Simulation summary

When Sc6As3SeS2 (C2/m, No. 12) is calculated with DFT (r2SCAN), the modulus of elasticity in shear is 63.0 GPa, the modulus of elasticity in tension is 154 GPa, the Poisson's ratio ν is 0.22, the theoretical density is 4.50 g/cm³, the K is 93.0 GPa and the universal anisotropy is 0.43.
When Sc2RhCuAl4 (Amm2, No. 38) is calculated with DFT (r2SCAN), the principal EFG component Vzz at the Rh site is 3.43 ×10²¹ V/m², the electric field gradient asymmetry η at the rhodium nucleus is 0.09, the principal EFG component Vzz at the Cu site is 3.13 ×10²¹ V/m², the electric field gradient asymmetry η at the copper nucleus is 0.25, the abs(CQ) for Cu is 16.6 MHz and the highest nuclear quadrupole resonance frequency of copper is 8.41 MHz.
Experimentally, BaRuO3 (Pm-3m) has a saturation moment per atom of 0.16 μB (3C cubic perovskite). When cubic perovskite BaRuO3 is calculated with DFT (r2SCAN), the magnetic moment is 0.44 μB/atom.
When BaGeSe2 (Pmc21) is calculated with r²SCAN+rVV10, the average Bader volume per Ba atom is 25.9 Å^3, the average Bader volume per Ge atom is 22.5 Å^3 and the average Bader volume per Se atom is 33.3 Å^3.
We ran DFT (r2SCAN) on NaCuMg2F8 (Cmmm) and found that its VB1–VB2 splitting in the spin channel of the VBM is 0.00 eV.
When SrAu2O4 (I41/a) is calculated with DFT (r2SCAN), the enthalpy of formation is -1.25 eV/atom.
When C8H6CdClN3O3S (P21) is calculated with r²SCAN+rVV10, the principal EFG component Vzz at the Cd site is 7.75 ×10²¹ V/m², the electric field gradient asymmetry η at the cadmium nucleus is 0.60, the principal EFG component Vzz at the S site is 1.45 ×10²¹ V/m², the electric field gradient asymmetry η at the sulfur nucleus is 0.51, the abs(CQ) for S is 2.44 MHz and the highest nuclear quadrupole resonance frequency of sulfur is 1.27 MHz.
We ran r²SCAN+rVV10 on K2SnSeS (P21/m) and found that its occupation n_3p per K atom is 6.0, its occupied K 3p band centre relative to the VBM is -13.63 eV, its occupation n_5s per Sn atom is 1.6, its occupied Sn 5s band centre relative to the VBM is -5.94 eV, its occupation n_5p per Sn atom is 2.2 and its occupation n_4p per Se atom is 4.7.
We ran r²SCAN+rVV10 on SrCd5Cl12 (C2/m, No. 12) and found that its cell volume per atom is 25.6 Å3/atom.
When Mo4O4(PO4)5 (Cc, No. 9) is calculated with r²SCAN+U shifted to the HSE06 gap, the long-wavelength refractive index is 1.98, the ion-clamped dielectric constant is 3.92, the optical constant n at 589 nm is 2.07, the birefringence in the long-wavelength limit is 0.056, the birefringence value (Δn) at λ = 589 nm is 0.132 and the threshold energy for direct absorption of 1 per micrometer is 1.44 eV.
We ran r²SCAN+rVV10 on CuMn2Te4 (Fd-3m, No. 227) and found that its volume magnetization μ0M is 0.47 T and its spin polarization ratio at the Fermi level is 76 %.
When Au3AlSn2 (Pm, No. 6) is calculated with DFT (r2SCAN), the cell volume per atom is 20.4 Å3/atom.